| formula | symmetry | case | functional | result | measured |
|---|---|---|---|---|---|
| Cr2WHfN4 | P3m1 | - | MACE-MPA-0 (machine-learned potential) | Hill shear modulus 108.6 GPa; Hill-averaged Young's modulus 286.2 GPa; elastic modulus C11 399.7 GPa; elastic modulus C12 156.0 GPa; elastic modulus C13 196.7 GPa; elastic modulus C33 474.4 GPa | - |
| tetragonal Ca₂LaCP | No. 99 | +1.5% biaxial strain parallel to (001) | r²SCAN | DOS near EF (about ±0.2 eV) 0.057 states/eV per atom; total energy per atom referenced to zero strain 2.901 meV atom⁻¹; half-trace of the in-plane stress tensor (compression negative) 1.197 GPa | - |
| tetragonal Ba₂PbSnO₆ | No. 123 | +0.5% biaxial strain parallel to (001) | r²SCAN | cell length a 4.236 Å; c lattice constant 8.421 Å; ρ_calc 7.655 g/cm³; mean nearest-neighbour distance 2.259 Å; shortest Pb–X distance (X in the first shell) 2.118 Å; distance from Pb to its farthest first-shell neighbor 2.178 Å | - |
| rhombohedral MgZnGaAl₃O₈ | No. 160 | -1.6% biaxial strain parallel to (0001) | PBEsol | volume per atom 9.5 A^3/atom | - |
| InGaO₃ II | - | -1.5% biaxial strain parallel to (11-20) | PET-OMat-S (machine-learned potential) | volume per atom 11.8 A^3/atom | unstrained InGaO3 (P63/mmc): volume 11.42 Å³/atom (diffraction) |
| monoclinic RuNiGe₂ | No. 4 | -1.6% biaxial strain parallel to (010) | PET-OMat-S (machine-learned potential) | total energy per atom referenced to zero strain 4.224 meV atom⁻¹; half-trace of the in-plane stress tensor (compression negative) -3.041 GPa | - |
| orthorhombic TiVO₄ | No. 47 | - | r²SCAN | DOS near EF (about ±0.4 eV) 0.311 states/eV per atom; spin polarisation in the vicinity of the Fermi level 99.63 %; maximum spin magnetic moment on a single atom 1.098 μB | - |
| orthorhombic WNb₂ReS₈ | No. 25 | - | rev-vdW-DF2 | DOS near EF (about ±0.4 eV) 0.282 states/eV per atom | - |
| monoclinic RuCo₄Si₁₀ | No. 12 | under 4 GPa pressure | PBE | DOS near EF (about ±0.4 eV) 0.321 states/eV per atom | - |
| rock-salt BaS | Fm-3m | +1% uniaxial strain along [001] | PBEsol | static dielectric constant κ 14.8 | unstrained BaS (Fm-3m): static permittivity 11.3 |
| L12 LuGa₃ | - | - | BLYP | volume per atom 20.3 A^3/atom | volume 18.11 Å³/atom (diffraction) |
| orthorhombic Pb₃Si₅ | No. 25 | -0.5% [100] uniaxial strain | r²SCAN | distance from Si to its farthest first-shell neighbor 2.667 Å; ⟨ε⊥⟩ 0.170 % | - |